First-principles data

Q: What does r²SCAN give for ZnCdGeSiO6 in R3, No. 146 (uniaxial strain ε = +1% along [0001])?
A: The calculated smallest direct gap is 3.295 eV.

Measurements on CaF2 (Fm-3m) find a smallest direct gap of 12.1 eV (far-UV reflectance).
Q: What does HSEsol give for CaF2 in Pnma?
A: The calculated smallest direct gap is 9.916 eV.

Q: What does PBE+U+D3(BJ)-ATM give for ZnSn3O4 in I4mm, No. 107 (remark: doubtful: the k-points may have missed a band edge, or a crossing of bands)?
A: The calculated smallest direct gap is 1.951 eV.

Task: estimate the HSE06 result for GaAlAsSb in Pmm2, No. 25.
Answer: calculated smallest direct gap 0.913 eV

Task: estimate the HSE06 result for perovskite CsCdF3.
Answer: calculated smallest direct gap 6.643 eV

Q: What does HSE06@PBE give for PbSrSn2O6 in P4/mmm, No. 123?
A: The calculated smallest direct gap is 3.639 eV.

Task: estimate the GW (G0W0 from PBE) result for moschelite (HgI) (under 3 GPa pressure).
Answer: calculated smallest direct gap 2.328 eV

When AlSb (sphalerite, F-43m) is measured, the smallest direct gap is 2.38 eV.
Task: estimate the GW (G0W0 from PBEsol) result for wurtzite AlSb in P6_3mc, No. 186.
Answer: calculated smallest direct gap 1.626 eV

Q: What does PBE0@PBE give for ordered Sn0.5Ge0.5F4 in C2/m, No. 12?
A: The calculated smallest direct gap is 6.747 eV.

Task: estimate the GW (G0W0 from PBE) result for RbPbI2Br in Pmmm, No. 47 (p = 1.5 GPa, initial space group Pmmm).
Answer: calculated smallest direct gap 3.067 eV

Q: What does HSE06 give for cubic RuSe2?
A: The calculated smallest direct gap is 1.262 eV.

Measurements on unstrained MgTe (F-43m) find a band gap of 3.6 eV.
Q: What does PBE+D3(BJ) give for rock-salt MgTe (uniaxial strain ε = -1% along [111])?
A: The calculated smallest direct gap is 2.335 eV.